Calculated properties

Crystal & Space group & Case & expt. & Method & Result \\
\hline
Nb2SrBa3O9 & P-3m1 & -2.4% isotropic strain within the (0001) plane & - & DFT-HSE06 & theoretical lowest direct bandgap 4.575 eV \\
AlKSbH & R3m & +2% biaxial strain in (0001), no Poisson relaxation & - & M06-2X & theoretical lowest direct bandgap 4.275 eV \\
In5PAs3Sb & Imm2 & - & - & HSEsol & theoretical lowest direct bandgap 0.235 eV \\
CdPbTe2 & P3m1 & - & - & vdW-DF3-opt1 & theoretical lowest direct bandgap 0.879 eV \\
NaBrF2 & P63/mmc & - & - & evGW0@PBEsol & theoretical lowest direct bandgap 5.620 eV \\
Pb3ZrSr4O12 & P-1 & -1.6% isotropic strain within the (010) plane & - & vdW-DF2 & theoretical lowest direct bandgap 1.509 eV \\
AuAlSe2 & P42/m & on the lattice of AgAlSe2 & - & DD-PBE0+SOC & theoretical lowest direct bandgap 4.386 eV \\
Mg4Hg2SeTe5 & P3m1 & uniaxial strain ε = +1.6% along [11-20] & - & DFT-HSE06 & theoretical lowest direct bandgap 0.663 eV \\
Ag2RaSiS4 & I-42m & - & - & OFR2 & theoretical lowest direct bandgap 1.867 eV \\
rock-salt strontia & Fm-3m & - & smallest direct gap = 5.79 eV (at X, at an unstated temperature, by optical measurements, on a single crystal) & mTASK & theoretical lowest direct bandgap 5.519 eV \\
SrLi2SiS4 & I-42m & - & band gap = 3.94 eV (powder, 295 K, diffuse reflectance) & optB86b-vdW & theoretical lowest direct bandgap 2.706 eV \\
rocksaline MoMgN2 & - & uniaxial strain ε = +1% along [0001] & - & TM & theoretical lowest direct bandgap 1.723 eV \\
CsRb2TlCl6 & R3 & - & - & DFT-HSE06 & theoretical lowest direct bandgap 4.037 eV; G_VRH 4.67 GPa; polycrystalline Young's modulus (Hill) 12.56 GPa; C11 22.51 GPa; C12 13.46 GPa; C13 10.36 GPa \\
Be4TeS3 & Pm & - & - & DD-r²SCANH & theoretical lowest direct bandgap 3.155 eV \\
AlB2P3 & P3m1 & uniaxial strain ε = -0.75% along [0001] & - & HSEsol & theoretical lowest direct bandgap 2.252 eV \\
magnesium metavanadate & C2/m & - & - & r²SCANh & theoretical lowest direct bandgap 4.053 eV \\
zinc-blende SiGe & - & +0.5% isotropic strain within the (111) plane & - & DFT-HSE06 & theoretical lowest direct bandgap 2.472 eV \\
wurtz-stannite Cu2ZnSiS4 & - & - & smallest direct gap = 3.32 eV (wurtz-stannite, 300 K) & DFT-HSE06 & theoretical lowest direct bandgap 2.715 eV \\
KCs2Cl3 & P-3m1 & - & - & DFT-HSE06 & theoretical lowest direct bandgap 6.160 eV \\
TiSi3C4 & P3m1 & - & - & DD-RSH-CAM & theoretical lowest direct bandgap 2.261 eV \\
AuLaO2 & R-3m & +0.5% isotropic strain within the (0001) plane & - & DD-r²SCANH & theoretical lowest direct bandgap 4.527 eV \\
GaInZn4O7 & P63/mmc & -2.4% isotropic strain within the (0001) plane & - & DD-r²SCANH & theoretical lowest direct bandgap 3.764 eV \\
GaAlSrSe4 & Ama2 & in the BaAlGaSe4 lattice & - & DFT-r2SCAN & theoretical lowest direct bandgap 2.966 eV \\
Al3GaN4 & P-43m & +1.5% isotropic strain within the (111) plane & Al0.75Ga0.25N (alloy, wurtzite, P63mc): band gap = 5.25 eV (film, 300 K, deep-UV photoluminescence) & B3LYP & theoretical lowest direct bandgap 5.039 eV \\
YLiS2 & P3m1 & - & - & DFT-HSE06 & theoretical lowest direct bandgap 4.264 eV; hole effective mass (harmonic mean over directions) 0.586 m_e \\
Th3P4-type trizirconium tetranitride & - & +2% biaxial strain in (001), no Poisson relaxation & unstrained Zr3N4 (cubic Th3P4 type, I-43d): band gap = 1.6 eV (direct; spectroscopy combined with theory, soft X-ray spectroscopy) & DFT-HSE06 & theoretical lowest direct bandgap 1.562 eV; elastic strain energy 12.33 meV per atom; average in-plane normal stress (+ tensile, − compressive) 8.000 GPa \\
TlK2AsBr6 & R3 & - & - & DFT-HSE06 & theoretical lowest direct bandgap 2.341 eV \\
CaBa2O3 & C2/c & - & - & DD-RSH-CAM & theoretical lowest direct bandgap 5.865 eV \\
Al5As3Sb2 & Imm2 & +1% isotropic strain within the (001) plane & - & DFT-HSE06 & theoretical lowest direct bandgap 1.403 eV \\
AlScN2 & R-3m & under an applied pressure of 10 GPa & - & DFT-HSE06 & theoretical lowest direct bandgap 3.824 eV \\
CdZn3Se4 & R3m & at 3 GPa & CdZn3Se4 (alloy, F-43m): band gap = 2.46 eV (film, 15 K, photoluminescence) & DFT-PBEsol & theoretical lowest direct bandgap 0.923 eV \\
Ca3SSe2 & Immm & - & - & GW (G₀W₀@r²SCAN) & theoretical lowest direct bandgap 4.552 eV \\